First-principles data

HSE06 gives a (11$\bar{2}$0) slab of Ta$_4$C$_2$SbAs (#187) (8.3 Å film) a work function of 4.32 eV.
PBEsol predicts that Cs$_2$AgCuO$_4$ (#38) has a formation energy of -0.88 eV/atom.
r2SCAN predicts that Cs$_2$La$_2$Bi$_2$Se (#139) has a density of states within about 0.4 eV of the Fermi level of 0.400 states/eV per atom.
HSE06 predicts that the (10-10) surface of TaAgS2 (P63/mmc) (14.2 Å film) has a work function of 4.50 eV.
HSE06 gives substitutional Se on the O site ($\mathrm{Se_{O}}$) (2-fold site) in trisilver arsenate (#2) (1 in 16) a theoretical widest gap near the Fermi level of 1.246 eV and a theoretical gap between filled and empty levels of 1.246 eV. Experimentally, undoped Ag3AsO4 (P-43n) has a band gap of 1.6 eV (powder).
AK13 gives Pt$_2$Te$_2$Se$_3$S$_5$ (#1) (remark: doubtful) a hole mass (harmonic mean over directions) of 1.084 m_e.
r²SCAN+rVV10 gives substitutional Cs on the Ba site ($\mathrm{Cs_{Ba}}$) (9-fold site) in Ba$_4$Zr$_3$O$_{10}$ (#139) (1 in 8) a net spin moment of the cell of 0.996 μB and a largest spin moment on one atom of 0.349 μB.
PBEsol gives Pt substituting for Ni in MnNiP (P-62m) (16.7% Pt) a density of states within about 0.4 eV of the Fermi level of 0.624 states/eV per atom, a spin polarisation near the Fermi level of -47.83 %, a net spin moment of the cell of 13.57 μB and a largest spin moment on one atom of 2.234 μB.
r2SCAN predicts that ScCo$_2$Al (#221) (remark: doubtful: the cells may be in different spin or electronic states, so their differences needn't come from the stated change) has a lattice constant a of 5.931 Å.
PET-MAD-S 1.6 (machine-learned potential) predicts that a neutral Sc vacancy (site 3 of 3) in YSc3Cu4 (P4/mmm) (32-atom cell, from the pure elements) has a formation energy of 2.87 eV.
HISS gives a neutral interstitial H atom ($\mathrm{H_{i}}$) in MgGa$_{12}$ (#204) (26-atom cell) a density of states within about 0.4 eV of the Fermi level of 0.315 states/eV per atom.
r2SCAN predicts that VFe$_2$C (#33) (remark: doubtful) has a density of 7.213 g/cm³, a mean distance to the nearest neighbour of 2.025 Å, a lattice constant a of 5.270 Å, a lattice constant b of 4.581 Å, a lattice constant c of 6.662 Å and a mean distance from V to its 2 nearest neighbours of 2.086 Å.
r²SCAN+D3(BJ)-ATM predicts that substitutional Cd on the In site ($\mathrm{Cd_{In}}$) in SrIn$_2$P$_2$ (#166) (1 in 14) (remark: doubtful) has a substitution energy of 0.58 eV.
PET-OMat-S (machine-learned potential) predicts that neutral interstitial Cu ($\mathrm{Cu_{i}}$) in SrCu$_2$Al$_3$ (#63) (24-atom cell, from the pure elements) has a formation energy of 1.43 eV.
mTASK gives Zn3CdSTe3 (R3m) a theoretical band gap of 2.27 eV.
MS-B86bl predicts that the (11-20) surface of VTi3C3N (R3m) (6.0 Å film) has a work function of 3.50 eV.
HSE06 predicts that a (110) slab of YZr$_4$Ru$_5$ (#123) (4.6 Å film) has a density of states within about 0.2 eV of the Fermi level of 0.595 states/eV per atom.
PBEsol gives neutral antisite Al on the P sublattice ($\mathrm{Al_{P}}$) in Al$_4$PAs$_3$ (#6) (32-atom cell) a net spin moment of the cell of 1.995 μB and a largest spin moment on one atom of 0.152 μB.
r2SCAN gives a (11$\bar{2}$0) slab of MgHg$_3$SeTe$_3$ (#160) (11.3 Å film) a theoretical band gap of 0.93 eV.
LDA gives a (101) slab of CsRh$_2$As$_2$ (#139) (7.7 Å film) a theoretical band gap of 0.00 eV.
PBEsol gives the (110) surface of AgCu2 (I4/mmm) (5.7 Å film) a work function of 4.68 eV.
r2SCAN gives V2Cr2GaSe8 (Imm2) (remark: doubtful: the cell's symmetry or starting geometry may have kept it from a lower structure) a density of states within about 0.4 eV of the Fermi level of 0.270 states/eV per atom and a spin polarisation near the Fermi level of 96.43 %.
r2SCAN gives substitutional Os on the Fe site ($\mathrm{Os_{Fe}}$) (site 3 of 6) in Fe$_{15}$GaAl$_4$ (#123) (3.33% Os) a lattice constant a of 3.627 Å, a lattice constant c of 18.55 Å, a mean distance from the doped site to its 12 nearest neighbours of 2.621 Å and a change in volume per atom of 1.014 %.
LDA predicts that CdZn2STe2 (P3m1) has an electron effective mass of 0.07 m_e.
PBEsol gives a (110) slab of ZrTiAg (#129) (9.8 Å film) a surface energy of 1.82 J/m2.
PBEsol predicts that substitutional Cu on the Pd site ($\mathrm{Cu_{Pd}}$) in Cr$_3$PdN (#166) (1 in 7) has a lattice constant a of 5.344 Å, a lattice constant c of 6.552 Å and a mean distance from the doped site to its 12 nearest neighbours of 2.657 Å.
vdW-DF3-opt2 gives W$_2$Mo$_2$STe$_7$ (#1) a theoretical widest gap near the Fermi level of 0.502 eV and a theoretical gap between filled and empty levels of 0.502 eV.
PBEsol predicts that substitutional W on the Mo site ($\mathrm{W_{Mo}}$) in Hf$_2$MoZn$_2$ (#65) (1 in 7) has a substitution energy of 0.32 eV.
LDA predicts that substitutional Sn on the Ga site ($\mathrm{Sn_{Ga}}$) in La$_2$InGa (#123) (1 in 8) (remark: doubtful: it includes the strain energy of another functional's geometry) has a substitution energy of -0.34 eV.
LDA gives neutral interstitial Al ($\mathrm{Al_{i}}$) in GaAlS$_3$ (#155) (70-atom cell, from the pure elements) (remark: doubtful: it includes the strain energy of another functional's geometry) a formation energy of 0.57 eV.
rev-vdW-DF2 gives the (010) surface of Ta3NbV (C2/m) (9.1 Å film) a work function of 5.01 eV.
mBEEF gives CaRhSi (P4/nmm) a density of states within about 0.2 eV of the Fermi level of 0.431 states/eV per atom.